Simulation summary

PET-OMat-S (machine-learned potential) run on TiCoNiZn (F-43m) finished: volume = 12.5 Å³ per atom
rigid-ion Morse (force field) run on Sc2O3 (Pbcn, No. 60) finished: volume = 11.4 Å³ per atom [observed: Sc2O3 (Ia-3): volume = 11.96 Å³/atom (diffraction)]
r²SCAN run on WAs (Pnma, No. 62) finished: volume = 16.3 Å³ per atom
GGA-PBEsol run on RbLiSnF6 (P312, No. 149) finished: volume = 16.9 Å³ per atom
r²SCAN run on BaLa2Nb2O9 (I4/mmm, No. 139), under uniaxial strain of +0.5% in the [100] direction finished: volume = 14.2 Å³ per atom
SG4 run on MgPb3Sn2S6 (P3m1) finished: volume = 23.5 Å³ per atom
r²SCAN run on zinc-blende AlSb finished: volume = 29.5 Å³ per atom [observed: volume = 28.86 Å³/atom (diffraction)]
r2SCAN+D3(BJ) run on Y3Sc2SiTe5 (C2/m) finished: volume = 29.1 Å³ per atom
GGA-PBEsol run on Co4Ga3Sn (R-3m, No. 166) finished: volume = 12.4 Å³ per atom
GGA-PBEsol run on Au6InSb (I4/mmm, No. 139) finished: volume = 18.7 Å³ per atom
LAK run on Sc2Sn2O7 (C2/m, No. 12) finished: volume = 14.7 Å³ per atom
GGA-PBEsol run on Cd2Hg4Se3S3 (P1), +1% biaxial strain in the (010) plane finished: volume = 27.2 Å³ per atom
r²SCAN run on BaSrGa2 (C2, No. 5) finished: volume = 36.9 Å³ per atom
GGA-PBEsol run on TaNb3Co4P4 (Pm, No. 6), 6 GPa finished: volume = 12.1 Å³ per atom
HSE06+D3 run on COS (R3m, No. 160), 6 GPa finished: volume = 15.6 Å³ per atom
PET-OMat-S (machine-learned potential) run on Pt3Ge (Imma, No. 74) finished: volume = 15.7 Å³ per atom
r²SCAN run on Pt2ZnSn4 (R-3m, No. 166) finished: volume = 21.8 Å³ per atom
r2SCAN+rVV10 run on InSnO3 (P-31m) finished: volume = 17.0 Å³ per atom
PET-MAD-S 1.6 (machine-learned potential) run on Ti5Pt3 (P-4m2) finished: volume = 15.6 Å³ per atom
PET-OMat-S (machine-learned potential) run on LaYbH2O4 (Pm, No. 6), -1.6% equibiaxial strain in (100) finished: volume = 11.8 Å³ per atom
r²SCAN run on Nb2SC MAX phase finished: volume = 13.8 Å³ per atom
SevenNet-0 (machine-learned potential) run on LaPdIn4Ga2 (P4/mmm, No. 123) finished: volume = 23.6 Å³ per atom
HISS run on Ti2CSb (P6_3/mmc, No. 194) finished: volume = 14.5 Å³ per atom
r2SCAN+rVV10 run on C16Co3CrNO14 (P2_1/m, No. 11), 2 GPa finished: volume = 13.3 Å³ per atom